First-principles data

When BeF2 (C2/m, No. 12) is calculated with hybrid DFT (HSE06), the calculated VBM–CBM gap is 10.3 eV.
We ran DFT (r2SCAN) on CdZnHf4N3 (P3m1, No. 156) and found that its calculated VBM–CBM gap is 0.0 eV.
When Zn3Be8InTe12 (P1) is calculated with r2SCANh, the calculated VBM–CBM gap is 1.0 eV.
We ran hybrid DFT (HSE06) on Li2BeO2 (I-42d, No. 122) and found that its calculated VBM–CBM gap is 7.5 eV.
We ran hybrid DFT (HSE06) on Tl2WO6 (Aea2, No. 41) and found that its calculated VBM–CBM gap is 1.3 eV.
We ran hybrid DFT (HSE06) on Hf2AlN MAX phase (P63/mmc) and found that its calculated VBM–CBM gap is 0.0 eV.
We ran r2SCANh on CsScTeSe (P-3m1) and found that its calculated VBM–CBM gap is 1.2 eV.
We ran DFT (r2SCAN) on NaGaO2 (Pna21, No. 33) and found that its calculated VBM–CBM gap is 3.6 eV.
We ran DFT (r2SCAN) on Cu2ZnGe5P8 (C2, No. 5) and found that its calculated VBM–CBM gap is 0.1 eV.
We ran hybrid DFT (HSE06) on Cu2MgZrO4 (P2/m, No. 10) and found that its calculated VBM–CBM gap is 3.1 eV.
We ran hybrid DFT (HSE06) on BiAlO3 (Pcca, No. 54) and found that its calculated VBM–CBM gap is 3.5 eV.
When ordered Mg0.25Cd0.5Zn0.25Se (I-4, No. 82) is calculated with DFT (r2SCAN), the calculated VBM–CBM gap is 1.7 eV.
We ran hybrid DFT (HSE06) on SrB3O5F (P21) and found that its calculated VBM–CBM gap is 8.9 eV.
When Cu4O3 (I41/amd) is calculated with hybrid DFT (HSE06), the calculated VBM–CBM gap is 2.5 eV. Experimentally, Cu4O3 (I41/amd) has a band gap of 1.5 eV (film, optical absorption).
When MgZn(CN2)2 (I212121) is calculated with hybrid DFT (HSE06), the calculated VBM–CBM gap is 5.1 eV.
When Hf3TiB8O20 (P1) is calculated with hybrid DFT (HSE06), the calculated VBM–CBM gap is 4.0 eV.
We ran hybrid DFT (HSE06) on Sr2Al2C2O (R-3m, No. 166) and found that its calculated VBM–CBM gap is 1.4 eV.
When SrCa12Bi4Se2Br10 (I4/mmm, No. 139) (start: r²SCAN) is calculated with GW (G₀W₀@r2SCAN), the calculated VBM–CBM gap is 3.0 eV.
We ran hybrid DFT (HSE06) on Ag2HgSnS4 (Pmn21) and found that its calculated VBM–CBM gap is 1.0 eV. When Ag2HgSnS4 (Pmn21) is measured, the band gap is 1.32 eV (wurtzite-stannite).
When CsPt2Ga (I-42d, No. 122) is calculated with hybrid DFT (HSE06), the calculated VBM–CBM gap is 0.0 eV.
When BeSc2S4 (Pnma, No. 62) is calculated with hybrid DFT (HSE06), the calculated VBM–CBM gap is 2.8 eV.
We ran PBE0 on α-Y2Si2O7 (P-1, No. 2) and found that its calculated VBM–CBM gap is 7.3 eV.
We ran hybrid DFT (HSE06) on LiHgGaS3 (C2221, No. 20) and found that its calculated VBM–CBM gap is 2.4 eV.
We ran hybrid DFT (HSE06) on CaB2O4-I and found that its calculated VBM–CBM gap is 7.2 eV.